Simulation summary

formula	symmetry	system	experiment	functional	remark	formation energy [eV]
CdHgBe3Se5	Imm2	neutral Se-on-Hg antisite, 50-atom cell, from the pure elements	-	PBEsol+D3	doubtful: it includes the strain energy of another functional's geometry	1.55
WMoTe4	P-6m2	neutral antisite Mo on the Te sublattice (next to 3 Mo), 24-atom cell, chemical potentials of the pure elements	-	r2SCAN	doubtful: it includes the strain energy of another functional's geometry	4.33
Ni2P	P31m	neutral antisite P on the Ni sublattice (11-fold site), 27-site supercell, μ_P at the P-rich limit	-	LDA	doubtful: it includes the strain energy of another functional's geometry	1.20
Ba2ZrTiO6	Fm-3m	neutral Zr vacancy, 40-atom cell, chemical potentials of the pure elements	-	r2SCAN	-	16.56
Mg4P2Se	P4/mmm	neutral Se self-interstitial, 28-atom cell, chemical potentials of the pure elements	-	PET-OMAD-S (machine-learned potential)	-	-2.75
LaAlSi	I41md	neutral La-on-Al antisite, 30-atom cell, from the pure elements	-	PBEsol	-	2.45
TaMoN2	P3	neutral Mo vacancy (site 2 of 3), 36-atom cell, from the pure elements	-	PBEsol	-	-0.59
WMo2S4Se2	P3m1	neutral Se vacancy (next to 3 Mo), 36-atom cell, chemical potentials of the pure elements	-	PET-OMat-S (machine-learned potential)	doubtful: it includes the strain energy of another functional's geometry	2.51
TaNbO5	Pm	neutral O vacancy (next to 1 Nb and 2 Ta), 28-atom cell, chemical potentials of the pure elements	-	SevenNet-l3i5 (machine-learned potential)	-	5.39
dhcp Cu	-	neutral vacancy (site 1 of 2), 36-atom cell, chemical potentials of the pure elements	-	LDA	doubtful: it includes the strain energy of another functional's geometry	1.67
Ga2S2Te	I4_1md	neutral Te vacancy, 40-atom cell, chemical potentials of the pure elements	-	PBEsol+D3(BJ)	doubtful: it includes the strain energy of another functional's geometry	2.40
Li3AlGa2S3Se3	Cm	neutral Al self-interstitial, 36-atom cell, chemical potentials of the pure elements	-	LDA	doubtful: it includes the strain energy of another functional's geometry	0.02
Bi4SeS	P-3m1	neutral Bi vacancy (next to 3 Bi and 3 S), 36-atom cell, chemical potentials of the pure elements	-	vdW-DF2	doubtful: it includes the strain energy of another functional's geometry	-0.53
Mg3CdF8	Pmmm	neutral H interstitial, 36-atom cell, chemical potentials of the pure elements	-	SevenNet-l3i5 (machine-learned potential)	-	1.95
Au2In3Sn	R3m	neutral antisite Sn on the In sublattice (site 2 of 3), 24-atom cell, chemical potentials of the pure elements	-	PBE+D3	doubtful: it includes the strain energy of another functional's geometry	0.28
W4SeTe7	Cm	neutral antisite Se on the Te sublattice (site 3 of 7), 24-atom cell, chemical potentials of the pure elements	-	r2SCAN	doubtful: it includes the strain energy of another functional's geometry	-0.68
Sn4S5Se3	Pm	neutral Se-on-Sn antisite (site 3 of 4), 24-atom cell, from the pure elements	-	PBE+D3	doubtful: it includes the strain energy of another functional's geometry	1.79
HfZrC2	P4/nmm	neutral C vacancy (next to 5 Hf and 1 Zr), 32-atom cell, chemical potentials of the pure elements	-	PET-OMat-S (machine-learned potential)	-	1.36
Mg2ZnO3	P2_1/m	neutral O vacancy (next to 5 Mg and 1 Zn), 24-atom cell, chemical potentials of the pure elements	-	SevenNet-0 (machine-learned potential)	-	6.41
GaAl3As4	P1	neutral Ga vacancy, 32-atom cell, from the pure elements	-	LDA	doubtful: it includes the strain energy of another functional's geometry	3.95
W4SSe7	P3m1	neutral antisite Se on the W sublattice (site 1 of 4), 36-atom cell, chemical potentials of the pure elements	-	LDA	doubtful: it includes the strain energy of another functional's geometry	5.07
GaAl3O6	Cm	neutral O vacancy (site 1 of 6), 30-atom cell, chemical potentials of the pure elements	-	PBE	-	4.72
lonsdaleite (C)	-	neutral vacancy, 72-atom cell, chemical potentials of the pure elements	C (graphite, P63/mmc): vacancy formation energy 7 eV (for C)	r2SCAN	-	6.38
fcc Pd	-	neutral vacancy, 27-atom cell, chemical potentials of the pure elements	Pd (Fm-3m): vacancy formation energy 1.85 eV (by positron annihilation)	r2SCAN	-	1.32